Calculated properties

## BN (space group F-43m), -0.5% uniaxial strain along [111]
DFT-LDA results
average volume per atom: 6 Å^3/atom
measured: unstrained BN (F-43m): volume = 5.91 Å³/atom (diffraction)